Computed values

Task: estimate the rMS-RPBEl result for LiVC2O6 [R-3, #148] (remark: doubtful: it includes the strain energy of another functional's geometry).
Answer: formation energy -1.6 eV per atom

Q: What does PET-OMat-S (machine-learned potential) give for Sc3CuO [Cmcm, #63] (-1% uniaxial deformation along [100])?
A: The atomic volume is 16 Å³ per atom.

Task: estimate the DFT (r2SCAN) result for Rh5Ni [Cmmm] (on the lattice of Rh5Pt).
Answer: aggregate compressional wave velocity VP 5.578 km s⁻¹, transverse wave speed cT in a polycrystalline solid 3.186 km s⁻¹ and θD from the mean sound velocity 437.6 K

Task: estimate the BLYP result for L12 TiPd3 [Pm-3m, #221].
Answer: atomic volume 16 Å³ per atom
In experiments on it, the volume is 13.94 Å³/atom (diffraction).

Task: estimate the hybrid DFT (HSE06) result for HgIn4Sb4Se [R3m] (on the lattice of HgIn4Sb4S).
Answer: computed electronic band gap 0.2 eV

Task: estimate the DFT (r2SCAN) result for tungsten trioxide [P-421m, #113] (-1.6% uniaxial deformation along [001]) (remark: doubtful).
Answer: direction-averaged hole mass mh (harmonic mean) 1.713 m0

Task: estimate the DFT-PBEsol result for Zn3Se2Te [I-4m2, #119].
Answer: electron band mass 0.08 m0

Q: What does DFT (r2SCAN) give for TaPd2In [P4/mmm] (on the lattice of ZrPd2In)?
A: The computed electronic band gap is 0.0 eV.

Task: estimate the HISS result for OsS2Br12 [C2/m].
Answer: maximum atom-resolved spin moment 1.494 Bohr magnetons

Task: estimate the r²SCAN+rVV10 result for ZrSnPt2Se8 [P1, #1].
Answer: atomic volume 24 Å³ per atom

Q: What does hybrid DFT (HSE06) give for BaAgN [C2/c, #15] (-1.2% uniaxial deformation along [010])?
A: The computed lowest direct band-gap energy E_dir is 1.167 eV.

Q: What does RPA@r²SCAN give for platinum(II) sulfide [F-43m, #216]?
A: The formation energy is 0.1 eV per atom.
Experiment gives PtS (P42/mmc) a formation enthalpy of -20.18 kcal/mol (298 K).

Task: estimate the rSCAN result for BeHg3S4 [P-43m, #215] (under 1 GPa pressure).
Answer: onset energy of strong light absorption (abs. coeff. 10/μm) 2.383 eV, reflectance (589 nm) 26.17 %, refractive index at 589 nm 3.051, extinction coefficient κ (λ = 589 nm) 0.346, refractive index at 193 nm 2.303 and extinction coefficient κ (λ = 193 nm) 1.513

Q: What does HSE06+D3 give for COSe [R3m, #160] (+4.5% biaxial strain parallel to (10-10))?
A: The unit-cell edge length c is 6.307 Å, the theoretical density is 2.160 g/cm³, the mean nearest-neighbour distance is 1.340 Å, the minimum first-shell coordination distance d_min of C is 1.158 Å, the maximum distance from C to its first-shell neighbors is 1.158 Å and the (10-10) out-of-plane strain is -2.171 %.

Task: estimate the RS-DDH result for Cs2SrZn2S4 [C2/m, #12].
Answer: computed electronic band gap 4.0 eV

Task: estimate the rSCAN result for In2Al4As5Sb [P3m1, #156].
Answer: direction-averaged hole mass mh (harmonic mean) 0.260 m0

Task: estimate the DFT-PBEsol result for magnesium tetraboride [Pnma, #62] (+2.4% biaxial strain parallel to (100)).
Answer: computed lowest direct band-gap energy E_dir 0.810 eV

Q: What does MS-B86bl give for Ca2MgPt4Ge3 [P-4m2]?
A: The atomic volume is 19 Å³ per atom.

Q: What does SevenNet-0 (machine-learned potential) give for CuO [P42/mmc]?
A: The atomic volume is 11 Å³ per atom.
Experiment gives CuO (C2/c) a volume of 10.13 Å³/atom (diffraction).

Task: estimate the DFT (r2SCAN) result for Sr3Cr2N8 [R-3m, #166].
Answer: spin polarisation near the Fermi level -92.49 % and maximum atom-resolved spin moment 0.852 Bohr magnetons

Task: estimate the hybrid DFT (HSE06) result for Zr2VCo2Cu [P21/m, #11] (remark: doubtful: it includes the strain energy of another functional's geometry).
Answer: formation energy 0.0 eV per atom

Task: estimate the RS-DDH result for NaScAg2Cl6 [R3, #146] (under 6 GPa pressure).
Answer: computed electronic band gap 4.9 eV

Q: What does SevenNet-l3i5 (machine-learned potential) give for PtCu5Al4 [P3m1] (-1.2% biaxial strain in the (0001) plane)?
A: The atomic volume is 14 Å³ per atom.

Task: estimate the DFT-PBEsol result for YAgS2 [C2/m].
Answer: lowest zone-center optical phonon frequency (negative if imaginary) 56.71 cm^-1, mean electronic dielectric constant ε∞ 7.327 and mean long-wavelength refractive index 2.707